Simulation summary

Compound, Space group, System, Method, Remark, Result, experiment
Ag₂HgSnSe₄, I-42m, -, HSE, -, calculated energy gap 0.41 eV, -
BaZnIn, C2/m, -, HSE, -, average volume per atom 30.3 Å^3/atom, -
Y2Zn6In, P-3m1, -, HSE, -, calculated energy gap 0.00 eV, -
Ti₃Fe₂Zn, P4/mmm, under 5 GPa, r²SCAN, without LO-TO splitting, ω_max(Γ) 368 cm-1, -
CaIrNiP₂, I-4m2, -, DFT-LDA, -, formation enthalpy -0.88 eV/atom, -
Ti₂ZnGa, P4/mmm, -, HSE, -, lowest optical-branch frequency at the BZ center (negative for an imaginary mode) 132.7 cm-1, -
MgAgAs, P4/nmm, -, HSE, -, lowest optical-branch frequency at the BZ center (negative for an imaginary mode) 67.91 cm-1, -
Sc2GaAl2N5, R3m, on the lattice of Sc2InAl2N5, GGA-PBEsol, -, "lowest optical-branch frequency at the BZ center (negative for an imaginary mode) 87.35 cm-1; mean high-frequency relative permittivity 8.550; n_avg (long-wavelength limit, mean over directions) 2.924", -
chalcopyrite zinc silicon diphosphide, I-42d, under 2.5 GPa, r²SCAN, -, ΔV/V0 -2.490 %, -
YAgSeS, P3m1, -1% (0001) biaxial strain, CHGNet 0.3.0 (machine-learned potential), -, average volume per atom 25.1 Å^3/atom, -
germanium (Ge), P4₂/mnm, -, r²SCAN, -, average volume per atom 26.0 Å^3/atom, "Ge (Fd-3m): volume = 22.64 Å³/atom (298 K, diffraction)"
BaCl₄, P-1, -, HLE16, -, "mean high-frequency relative permittivity 3.176; n_avg (long-wavelength limit, mean over directions) 1.782", -
La₂Cr₂O₃S₂, I4/mmm, -, WC, not the ground state, magnetic moment per atom 0.86 μB/atom, -
CaTlSbCl₆, P312, -, r2SCAN+SOC, -, average volume per atom 32.6 Å^3/atom, -
W₃V₂C₅, P-6m2, -, optB86b-vdW, -, formation enthalpy -0.21 eV/atom, -
MoAgNi₂, Pmm2, -, GGA-PBEsol, -, ν (Hill average) 0.404; isotropic aggregate VP 5.153 km s⁻¹; transverse sound velocity vt of the polycrystalline aggregate 2.066 km s⁻¹; Debye temperature derived from elastic moduli 296.2 K, -